DFT results

ordered WSe1.5S0.5 [Cm, #8] by optB88-vdW (remark: doubtful) => mean electron effective mass 0.57 electron masses
monoclinic ZrMo2O8 [C2/c, #15], -3% biaxial strain in the (010) plane by vdW-DF-cx => volume 12.8 Å³ per atom [expt.: unstrained ZrMo2O8 (C2/c): volume = 13.00 Å³/atom (diffraction)]
ordered Hf0.5Ti0.5Si2 [P2/c, #13] by r2SCAN => density of states within about 0.4 eV of the Fermi level 0.312 states/eV per atom
Lu2CoO4 [Pnma] by PBE+U => formation energy -3.25 eV per atom
ZrGeO4 [Cmmm, #65], at 3 GPa by GLLB-SC => computed smallest direct gap 3.752 eV
orthorhombic LaScO3 [Pnma, #62] by PBEsol => volume 13.1 Å³ per atom [expt.: volume = 13.31 Å³/atom (diffraction)]
Co2OTe [P3m1, #156] by PET-OMat-S (machine-learned potential) (remark: doubtful: it relaxed to a cell whose proportions differ from the given one's by over 8%) => lowest optical phonon at the zone centre (negative if imaginary) 60.24 cm⁻¹
Hf3N4 [I-43d] by PET-OMat-S (machine-learned potential) => formation energy -1.57 eV per atom
Th2Al [I4/mcm] by r2SCAN => density 9.626 g/cm³, mean distance to the nearest neighbour 3.106 Å, lattice constant a 7.723 Å, lattice constant c 5.681 Å, mean distance from the Al site to its 10 nearest neighbours 3.159 Å [expt.: density = 9.67 g/cm³ (tetragonal, theoretical density), a = 7.608, c = 5.839 Å (83 K)]
VNbS4 [P-6m2, #187], -1.2% biaxial strain in the (0001) plane by rVV10 => volume 18.8 Å³ per atom
L12 MnPt3 [Pm-3m, #221] by optB88-vdW => volume 15.2 Å³ per atom [expt.: volume = 14.83 Å³/atom (diffraction)]
Cd6S3Se2Te [Cm, #8] by LDA => computed band gap 0.23 eV
ordered Ga0.5Al0.5N [Pmn21, #31] by RPBE => volume 11.6 Å³ per atom
ZrSi4Ge5 [I-4m2, #119] by PBE => volume 23.4 Å³ per atom
GaP by HSE06 => computed smallest direct gap 2.548 eV [expt.: smallest direct gap = 2.78 eV (zincblende, 300 K)]
FeScO3 [R32] by MACE-MPA-0 (machine-learned potential) => shear modulus (Hill average) 68.26 GPa, Young's modulus (Hill average) 180.9 GPa